Simulation summary

Ba₄Fe₄O₉ (Cmmm) was studied in r2SCAN+U, where its V/N equals 15 Å^3/atom.

Within GGA-PBE, Li₅IO₆ (C2/m) is found to have a V/N of 9 Å^3/atom.

Within r2SCAN+rVV10, Rb₂Pt₃S₄ (Fmmm) is found to have a V/N of 24 Å^3/atom. As measured, Rb2Pt3S4 (Fmmm) has a volume of 25.59 Å³/atom (diffraction).

MnNbI6 (R3) was studied in r2SCAN+U+rVV10, where its V/N equals 37 Å^3/atom.

Cs₂AgTeCl (P6̄m2) was studied in r²SCAN, where its V/N equals 40 Å^3/atom.

Within r2SCANh, CdGaAlS₄ (I4̄) is found to have a V/N of 23 Å^3/atom.

Within GGA-PBE, Cs₄Pb₄Sn₅ (I4mm) is found to have a V/N of 48 Å^3/atom.

Within r²SCAN, U2WC3 (R-3m) is found to have a V/N of 13 Å^3/atom.

Ca₂Ga₂O₅ (Ima2) was studied in r²SCAN, where its V/N equals 12 Å^3/atom.

Within GGA-PBE, ScTaOs₂ (Fm3̄m) is found to have a V/N of 16 Å^3/atom.

Within r2SCAN+U+rVV10, MnMoTeBr₃ (Pm) is found to have a V/N of 28 Å^3/atom.

Within GGA-PBE, UB (C2/m) is found to have a V/N of 13 Å^3/atom.

beta-Li2TiO3 (C2/c) was studied in r2SCANh, where its V/N equals 9 Å^3/atom. In the lab, Li2TiO3 (C2/c) shows a volume of 8.86 Å³/atom (diffraction).

Bi3O4Cl (C2/c) was studied in r2SCAN+rVV10, where its V/N equals 19 Å^3/atom. As measured, it has a volume of 18.66 Å³/atom (293 K, diffraction).

K₂AuSb (Cmcm) was studied in GGA-PBE, where its V/N equals 35 Å^3/atom.

Within r²SCAN, Ni₇Te₄ (P4̄m2) is found to have a V/N of 16 Å^3/atom.

BaIrP (P213) was studied in GGA-PBE, where its V/N equals 23 Å^3/atom.

Mg₃TeSe₂ (Imm2) was studied in r2SCAN+rVV10, where its V/N equals 28 Å^3/atom.

Li₂GeO₃ (C2/c) was studied in r²SCAN, where its V/N equals 8 Å^3/atom. Experiment gives Li2GeO3 (Cmc21) a volume of 10.66 Å³/atom (diffraction).

Within r2SCAN+rVV10, PdPtCl₆ (C2/c) (without spin polarization) is found to have a V/N of 23 Å^3/atom.

Mg₄Ni₂GeO₈ (I4/mmm) was studied in r2SCAN+U, where its V/N equals 10 Å^3/atom.

Within r²SCAN, YbSbO4 (I41/amd) is found to have a V/N of 14 Å^3/atom.

Within r2SCAN+rVV10, Hf3Ni3Sb4 (Amm2) is found to have a V/N of 21 Å^3/atom.

CsHgFeF₆ (F4̄3m) was studied in r2SCAN+U, where its V/N equals 17 Å^3/atom.